Simulation summary

B1WC gives orthorhombic ordered Mg0.25Hg0.75Se0.5Te0.5 [#35] a calculated band gap of 0.7 eV.
HSE06 predicts that orthorhombic Al2Cu2AgRh3 [#47] (uniaxial strain ∥ [010]: +1.6%, transverse dimensions constant) has a calculated band gap of 0.0 eV.
HSE06 gives Co2SbO6 [P-31m] a calculated band gap of 0.0 eV.
LDA gives CdMg3Te4 [Pmm2] a calculated band gap of 1.9 eV. When CdMg3Te4 (alloy, F-43m) is measured, the band gap is 2.8 eV (film).
LDA gives rock-salt CdTe [Fm-3m] a calculated band gap of 0.0 eV. When CdTe (F-43m) is measured, the band gap is 1.56 eV (bulk).
PBEsol gives LaY2Co4Pb2 [C2/m] (on the lattice of LaY2Co4Ga2) a calculated band gap of 0.0 eV.
MS-PBEl predicts that FeCu2Ga [P4/mmm] has a calculated band gap of 0.0 eV.
HSE06 predicts that YW4Cu3O12 [Im-3] (on the lattice of YCr4Cu3O12) has a calculated band gap of 0.0 eV.
LDA predicts that orthorhombic AuPtMo [#65] (with the lattice vectors of MoPdPt) has a calculated band gap of 0.0 eV.
AM05 predicts that epsilon-TiO has a calculated band gap of 0.0 eV.
DD-RSH-CAM predicts that orthorhombic ordered Sn0.75Si0.25O2 [#21] has a calculated band gap of 5.3 eV.
TASK predicts that Föppl-structure LiO (uniaxial strain ∥ [1-100]: +1.5%, transverse dimensions constant) has a calculated band gap of 3.7 eV. As measured, unstrained LiO (P63/mmc) has an optical gap of 3.0 eV (powder, 295 K, UV/Vis diffuse reflectance).